Simulation summary

## Mg2Sn5GeO8 in Pm
WC results
mean electron effective mass: 0.34 electron masses

## ferroelectric orthorhombic HfO2
GGA-PBEsol results
volume: 10.9 Å³ per atom
experiment: HfO2 (P21/c): volume 11.53 Å³/atom (diffraction)

## (001)-oriented tetragonal GeO2 surface, 5.8 Å slab
rigid-ion Morse (force field) results
surface energy: 1.75 J/m²

## SnSi3O8 in C2/m, N_O defect (next to 3 Si), dopant: N, 12.5%
GGA-PBEsol results
net spin moment of the cell: 1 μB
largest spin moment on one atom: 0.308 μB